Simulation summary

According to r2SCAN meta-GGA, kaliochalcite (KH3Cu2S2O10) has a formation energy of -1.4 eV/atom.

According to SCAN, AgCuCo4 (No. 123) (remark: doubtful: it includes the strain energy of another functional's geometry) has a formation energy of 0.2 eV/atom.

According to SevenNet-l3i5 (machine-learned potential), CdAlMg6Ca8 (No. 65) has a formation energy of -0.1 eV/atom.

At the DFT (PBEsol) level, Mn2N (No. 162) shows a formation energy of -0.4 eV/atom.

According to MACE-MPA-0 (machine-learned potential), Zr3SnPb2O9 (No. 65) has a formation energy of -2.5 eV/atom.

According to mBEEF, Ni2Ge3 (C2/c) (remark: doubtful: it includes the strain energy of another functional's geometry) has a formation energy of -0.2 eV/atom.

According to HSE06 hybrid DFT, PbCd3Te4 (No. 215) has a formation energy of -0.5 eV/atom.

At the mBEEF level, In3Ag12Fe (No. 123) (remark: doubtful: it includes the strain energy of another functional's geometry) shows a formation energy of 0.0 eV/atom.

At the optB88-vdW level, AlAgNb4C2 (No. 187) (remark: doubtful: it includes the strain energy of another functional's geometry) shows a formation energy of -0.4 eV/atom.

According to DFT (PBEsol), AgIr7 (No. 225) has a formation energy of 0.2 eV/atom.

At the DFT-LDA level, CdPbSe2 (No. 59) shows a formation energy of -0.4 eV/atom.

At the DFT (PBEsol) level, CoCuC4N4Se4 (No. 82) shows a formation energy of 0.4 eV/atom.

According to PET-OMAD-S (machine-learned potential), BaSrHgSi (F-43m) has a formation energy of -0.4 eV/atom.

According to HSE06 hybrid DFT, Pt4NbS6Se4 (No. 156) (remark: doubtful: it includes the strain energy of another functional's geometry) has a formation energy of -0.5 eV/atom.

At the GAM level, PuSi (No. 216) (remark: not the ground state) shows a formation energy of 0.9 eV/atom.

At the HSE06 hybrid DFT level, D022 Pd3Ta shows a formation energy of -0.6 eV/atom. In the lab, Pd3Ta (I4/mmm) shows a formation enthalpy of -144.4 kJ/mol (direct synthesis calorimetry at 1473 K).

According to r²SCAN+rVV10, RuIn2 (P4/mmm) (remark: doubtful: it includes the strain energy of another functional's geometry) has a formation energy of -0.1 eV/atom.

According to MS-B86bl, Zn3Mg2S4Se (No. 44) (remark: doubtful: it includes the strain energy of another functional's geometry) has a formation energy of -1.0 eV/atom.

At the TM level, Ni3FeS4 (I-42m) (remark: doubtful: it includes the strain energy of another functional's geometry) shows a formation energy of -0.3 eV/atom.

At the HSE06 hybrid DFT level, Hf2CS MAX phase (remark: doubtful: it includes the strain energy of another functional's geometry) shows a formation energy of -1.5 eV/atom.

At the HSE06 hybrid DFT level, BiCs6SbSe6 (No. 160) (remark: doubtful: it includes the strain energy of another functional's geometry) shows a formation energy of -1.0 eV/atom.

At the HSE06 hybrid DFT level, Al3CuNiPdZr3 (No. 174) shows a formation energy of -0.7 eV/atom.

At the r2SCAN meta-GGA level, Ga2In5AsSb6 (No. 160) shows a formation energy of -0.2 eV/atom.

At the DFT-LDA level, Zr2Cu4Te5S (No. 8) (remark: doubtful: it includes the strain energy of another functional's geometry) shows a formation energy of -0.5 eV/atom.